DFT results

- RhBa2 (110) surface (P42/mnm), 10.1-Å-thick slab: PBEsol theoretical E_gap 0.0 eV
- HfGeS (P4/nmm), Al_{Ge}, substituted fraction x = 1/8: r2SCAN a 3.608 Å, lattice parameter c 7.999 Å, average bond length at the dopant site (8 nearest neighbors) 2.689 Å, atomic volume change ΔΩ/Ω_0 -0.066 %
- Cd3Mg2S4Te (11-20) surface (R3m), 8.3-Å-thick slab: HSE06 theoretical E_gap 2.5 eV
- NiCoMn2 (I-4m2): PET-OMat-S (machine-learned potential) bulk modulus K 136 GPa
- RbAgZnS2 (Cmme), neutral S-on-Ag antisite, 40-atom cell: TM theoretical widest band gap in the vicinity of the Fermi level 1.898 eV, theoretical HOMO-LUMO gap 0.000 eV [experiment: undoped RbAgZnS2 (alloy, I4/mmm): band gap 2.05 eV (UV-vis diffuse reflectance)]
- InYSe3 (P3m1), atomically thin sheet, 1-layer: HSE06+D3(BJ) theoretical E_gap 1.2 eV
- α-quartz SiO2 (P3221): non-SCC DFTB (tight binding) volume per atom 12 A^3/atom [experiment: volume 12.56 Å³/atom (diffraction)]
- FeMg3O4 (Pm-3m): PBEsol total magnetic moment per atom 0.5 μB/atom
- AlCo2Mo (110) surface (P4/mmm), 5.7-Å-thick slab: LDA work function φ 4.9 eV
- La2IrIn8 (P4/mmm), neutral In interstitial, 33-atom cell: HSE06 average DOS within approximately ±0.4 eV of the Fermi level 0.316 states/eV per atom
- In2FeRuGa2 (Amm2): PBEsol theoretical E_gap 0.0 eV
- Ir4ScSr2Ge3 (P-4m2), Al_{Ge} (4-fold site), substituted fraction x = 1/12: r2SCAN a 4.203 Å, lattice parameter c 10.95 Å, average bond length at the dopant site (4 nearest neighbors) 2.702 Å, atomic volume change ΔΩ/Ω_0 0.041 %
- InLuI6 (C2): LDA (remark: doubtful) conduction-band effective mass 0.55 mₑ
- Y4CSeS (Imma): OFR2 (remark: doubtful: it includes the strain energy of another functional's geometry) energy of mixing ΔE_mix (reference states: Y4CS2 and Y4CSe2, both in space group Cmmm) 12.39 meV atom⁻¹
- In3AgIr2Y3 (P-62m): PBEsol volume per atom 21 A^3/atom
- Ba5P3 (P63/mcm): PET-MAD-S 1.6 (machine-learned potential) E_f -1.2 eV atom⁻¹
- Ni7Co4Fe (001) surface (P-1), 12.0-Å-thick slab: HSE06 work function φ 4.3 eV
- Zr2Si (I4/mmm): PBEsol volume per atom 19 A^3/atom [experiment: Zr2Si (I4/mcm): volume 19.39 Å³/atom (diffraction)]
- In6ScY (P4/mmm), Pb_{In} (next to 8 In and 4 Y), substituted fraction x = 1/24: PBEsol substitution energy 0.2 eV
- RuRh2Pt (I-4m2), (100) surface, 5.7 Å film: r2SCAN+SOC specific surface energy 2.7 J m⁻²
- CoRuVSi3 (R3m), neutral H_{i}, simulation box of 24 atoms: rev-vdW-DF2 average DOS within approximately ±0.4 eV of the Fermi level 0.532 states/eV per atom
- Ti5NbC6 (010) surface (C2/m), 9.2-Å-thick slab: r2SCAN specific surface energy 3.8 J m⁻²
- Ti4SnC2P (P-6m2), (11-20) surface, 6.3 Å film: r2SCAN+D3(BJ)-ATM work function φ 3.7 eV
- Sc3SiC (Pm-3m), Pb_{Si}, substituted fraction x = 1/8: r2SCAN average DOS within approximately ±0.4 eV of the Fermi level 0.416 states/eV per atom